formula	space group	theory	pressure shift rate of the highest-frequency vibrational mode [cm-1/GPa]	γ_i of the highest-frequency mode	minimum mode Grüneisen parameter γ_min (ω ≥ 50 cm-1)	B [GPa]	expt.
SrMg2Au	Cmcm	r2SCAN	5.7	0.88	0.6	37	-
CaCr2O4	Pnma	r²SCAN+U	4.5	1.25	0.4	194	bulk modulus 183 GPa (295 K, synchrotron X-ray diffraction to 16.2 GPa)
tetradymite-type Sb2Te2Se	R-3m	r²SCAN+rVV10	2.1	0.33	0.0	28	bulk modulus 44 GPa (powder, high-pressure X-ray diffraction)
Sc3RuC4	Immm	r2SCAN	3.9	0.64	0.61	187	-
BaPtGe3	I4mm	r2SCAN	3.7	1.48	1.3	84	-
wolframite-type NiWO4	-	r²SCAN+U	3.5	0.69	-0.37	173	bulk modulus 137 GPa (monoclinic wolframite, powder, high-pressure synchrotron XRD)
FeB-type TiSi	Pnma	r2SCAN	4.9	1.63	1.04	154	-
podlesnoite (BaCa2(CO3)2F2)	-	r2SCAN	5.0	0.20	-0.06	64	-
TiSi2-type RuAl2	-	r2SCAN	3.4	1.31	0.8	183	-
ReBr3	R-3m	r²SCAN+rVV10	2.0	0.09	-0.2	13	-
ZnCN2	I-42d	r2SCAN	8.9	0.24	-2.0	58	-
rock salt NbC	-	r2SCAN	3.5	2.14	2.14	311	bulk modulus 320 GPa (298 K, isothermal)
chalcopyrite CuInS2	I-42d	r2SCAN	6.8	1.57	-0.7	74	bulk modulus 71.1 GPa (chalcopyrite)
monticellite (CaMgSiO4)	Pnma	r2SCAN	5.2	0.59	0.0	110	bulk modulus 113 GPa (monticellite, single crystal, pressure derivative assumed 4, static compression XRD)
SrSn4	Cmcm	r2SCAN	3.5	1.00	0.7	44	-
Ta2V2C3	C2/m	r2SCAN	3.9	1.33	0.55	249	-
Sr2NI	R-3m	r²SCAN+rVV10	7.2	0.96	0.9	48	-
inverse spinel Zn2SnO4	Imma	r2SCAN	5.1	1.28	-0.5	162	Zn2SnO4 (inverse cubic spinel, Fd-3m): bulk modulus 150 GPa (300 K, high-pressure synchrotron powder XRD)
BaCu4As2	R-3m	r2SCAN	2.3	0.95	0.95	83	-
La7GdO12	I212121	r2SCAN	5.9	1.38	-1.4	121	-
orthorhombic SiP2	Pbam	r²SCAN+rVV10	2.6	0.09	-0.16	18	SiP2 (phase not stated): bulk modulus 128.4 GPa (298 K)
ZnInGaTe2Se2	C2	r²SCAN+rVV10	4.2	0.67	-0.1	38	-
Ge2Sb2S5	P-3m1	r²SCAN+rVV10	6.5	0.51	-0.89	24	-
Sr2Rh5B4	Fmmm	r2SCAN	6.4	1.53	0.8	159	-